With rVV10, we obtain for Cr2OTeCl2 in Pmmn (at 1 GPa) a lattice constant a of 3.249 Å, a cell parameter along the b axis of 5.350 Å, a c-axis lattice parameter of 13.75 Å, a mass density of 4.425 g/cm³, a mean nearest-neighbour distance of 2.284 Å and a mean distance d_avg of the 2 nearest atoms from the Cl site of 2.385 Å.
With r2SCAN, we obtain for L21 MnRh₂Si a lattice constant a of 5.953 Å, a mass density of 9.094 g/cm³ and a mean nearest-neighbour distance of 2.578 Å.
Calculations on O1 P1 Ru1 Y1 in P4/nmm (ε_biax = -1% in the (001) plane) with r2SCAN yield a lattice constant a of 3.925 Å, a c-axis lattice parameter of 8.025 Å, a mass density of 6.365 g/cm³, a mean nearest-neighbour distance of 2.272 Å, a d_min(Ru–first shell) of 2.304 Å and a longest Ru bond length in the first coordination shell of 2.304 Å.
With r²SCAN+D3(BJ), we obtain for Pt2 S2 Se4 Sn1 in P3m1 (-0.75% uniaxial strain parallel to [0001]) a lattice constant a of 3.703 Å, a c-axis lattice parameter of 16.44 Å, a mass density of 7.559 g/cm³, a mean nearest-neighbour distance of 2.526 Å, a d_min(S–first shell) of 2.433 Å and a longest S bond length in the first coordination shell of 2.590 Å.
With HSE06+D3, we obtain for C₁₀H₆Cl₂N₂S₂ in P1̄ a lattice constant a of 6.339 Å, a cell parameter along the b axis of 7.546 Å, a c-axis lattice parameter of 12.47 Å, a mass density of 1.678 g/cm³, a mean nearest-neighbour distance of 1.298 Å and a d_min(N–first shell) of 1.292 Å.
With r2SCAN, we obtain for Ru3 V2 Y1 in P4/mmm (external pressure of 9 GPa) a lattice constant a of 2.979 Å, a c-axis lattice parameter of 10.03 Å, a mass density of 9.219 g/cm³, a mean nearest-neighbour distance of 2.588 Å, a d_min(Ru–first shell) of 2.484 Å and a longest Ru bond length in the first coordination shell of 2.979 Å.
Calculations on KCrS2O8 in P-3 with PBEsol yield a lattice constant a of 4.765 Å, a c-axis lattice parameter of 8.053 Å, a mass density of 2.970 g/cm³ and a mean nearest-neighbour distance of 1.637 Å. Experiment gives KCrS2O8 (P-3) a = 4.746, c = 7.971 Å (1.4 K, neutron powder diffraction).
With PBEsol, we obtain for As3 Ga1 In2 in C2/m (external pressure of 4 GPa) a lattice constant a of 5.674 Å, a cell parameter along the b axis of 5.436 Å, a c-axis lattice parameter of 15.82 Å, a mass density of 7.134 g/cm³, a mean nearest-neighbour distance of 2.628 Å and a d_min(In–first shell) of 2.718 Å.
With HSE06, we obtain for Cs2 O8 Se2 Sr1 in R3̄m a lattice constant a of 5.931 Å, a c-axis lattice parameter of 23.44 Å, a mass density of 4.460 g/cm³ and a mean nearest-neighbour distance of 1.906 Å.
Calculations on TiFe2In in P4/mmm (spins up-up-down-down) with PBEsol yield a lattice constant a of 3.006 Å, a c-axis lattice parameter of 5.991 Å, a mass density of 8.419 g/cm³ and a mean nearest-neighbour distance of 2.553 Å.
With PBEsol, we obtain for Co2 Fe1 N1 Pt1 in P4/mmm (external pressure of 3 GPa) a lattice constant a of 3.726 Å, a c-axis lattice parameter of 3.803 Å, a mass density of 12.04 g/cm³, a mean nearest-neighbour distance of 2.025 Å, a d_min(Co–first shell) of 1.863 Å and a longest Co bond length in the first coordination shell of 1.863 Å.
Calculations on NaRuBiSbO6 in R3 (+2.4% biaxial strain in the (0001) plane) with r2SCAN yield a lattice constant a of 5.560 Å, a c-axis lattice parameter of 15.01 Å, a mass density of 6.825 g/cm³, a mean nearest-neighbour distance of 2.092 Å, a d_min(Na–first shell) of 2.277 Å and a longest Na bond length in the first coordination shell of 2.277 Å.
Calculations on Ta1 W5 in P4/mmm (ε_biax = +2% in the (001) plane) with r2SCAN yield a lattice constant a of 3.251 Å, a c-axis lattice parameter of 9.449 Å, a mass density of 18.30 g/cm³, a mean nearest-neighbour distance of 2.777 Å, a d_min(Ta–first shell) of 2.811 Å and a longest Ta bond length in the first coordination shell of 2.811 Å.
Calculations on C₁₈H₁₂N₂S₂ in P1̄ (external pressure of 2 GPa) with r²SCAN+D3(BJ) yield a lattice constant a of 3.586 Å, a cell parameter along the b axis of 7.352 Å, a c-axis lattice parameter of 12.29 Å, a mass density of 1.674 g/cm³, a mean nearest-neighbour distance of 1.180 Å and a d_min(S–first shell) of 1.661 Å.
Calculations on Al1 Pd2 Sn1 in P2₁/c with r2SCAN yield a lattice constant a of 7.037 Å, a cell parameter along the b axis of 6.609 Å, a c-axis lattice parameter of 5.971 Å, a mass density of 8.576 g/cm³, a mean nearest-neighbour distance of 2.562 Å and a lattice angle β of the conventional cell of 90.16 degrees.
Calculations on Ag1 F12 Sb2 in P1̄ (ε_biax = +1.6% in the (001) plane) with r²SCAN+D3(BJ) yield a lattice constant a of 5.157 Å, a cell parameter along the b axis of 5.511 Å, a c-axis lattice parameter of 8.520 Å, a mass density of 4.479 g/cm³, a mean nearest-neighbour distance of 1.913 Å and a d_min(Ag–first shell) of 2.113 Å. In experiments on Ag1 F12 Sb2 (P-1), a = 5.224, b = 5.467, c = 8.779 Å (single crystal, single-crystal X-ray diffraction, on the paper's own axes).
With r2SCAN, we obtain for YbFe2Ge2 in I4/mmm (spins alternating (001) planes) a lattice constant a of 3.884 Å, a mass density of 8.632 g/cm³ and a mean nearest-neighbour distance of 2.558 Å. In experiments on YbFe2Ge2 (I4/mmm), a = 3.936, c = 10.455 Å (powder XRD).
Calculations on Ag1 Al1 Hg2 Se4 in I4̄2m with r2SCAN yield a lattice constant a of 6.093 Å, a c-axis lattice parameter of 11.65 Å, a mass density of 6.540 g/cm³ and a mean nearest-neighbour distance of 2.504 Å.
Calculations on Co8 Ti1 Y3 in R3m (external pressure of 5 GPa) with r2SCAN (remark: doubtful) yield a lattice constant a of 4.937 Å, a c-axis lattice parameter of 24.08 Å, a mass density of 7.704 g/cm³, a mean nearest-neighbour distance of 2.568 Å, a d_min(Ti–first shell) of 2.800 Å and a longest Ti bond length in the first coordination shell of 3.005 Å.
Calculations on Mg2 O6 Pb1 Zr1 in R3 (ε_biax = +2% in the (0001) plane) with HSE06 yield a lattice constant a of 5.429 Å, a c-axis lattice parameter of 14.09 Å, a mass density of 6.138 g/cm³, a mean nearest-neighbour distance of 2.073 Å, a d_min(Mg–first shell) of 2.077 Å and a longest Mg bond length in the first coordination shell of 2.215 Å.
Calculations on O4 Sc1 Ta1 in P2₁ with r2SCAN yield a lattice constant a of 5.022 Å, a cell parameter along the b axis of 5.069 Å, a c-axis lattice parameter of 5.233 Å, a mass density of 7.328 g/cm³, a mean nearest-neighbour distance of 2.016 Å and a lattice angle β of the conventional cell of 99.50 degrees.
Calculations on In2 Pb2 Po2 S3 in P3̄m1 (ε_biax = +0.8% in the (0001) plane) with r²SCAN+rVV10 yield a lattice constant a of 4.226 Å, a c-axis lattice parameter of 16.62 Å, a mass density of 7.482 g/cm³, a mean nearest-neighbour distance of 2.942 Å, a d_min(Po–first shell) of 2.918 Å and a longest Po bond length in the first coordination shell of 2.918 Å.
Calculations on C2 N1 Ti3 in Immm (external pressure of 9 GPa) with r2SCAN yield a lattice constant a of 3.009 Å, a cell parameter along the b axis of 4.250 Å, a c-axis lattice parameter of 9.039 Å, a mass density of 5.218 g/cm³, a mean nearest-neighbour distance of 2.123 Å and a d_min(C–first shell) of 2.122 Å.
With r2SCAN, we obtain for Bi1 Ga1 La1 Sb1 in C222₁ a lattice constant a of 4.454 Å, a cell parameter along the b axis of 23.37 Å, a c-axis lattice parameter of 4.466 Å, a mass density of 7.707 g/cm³ and a mean nearest-neighbour distance of 2.969 Å.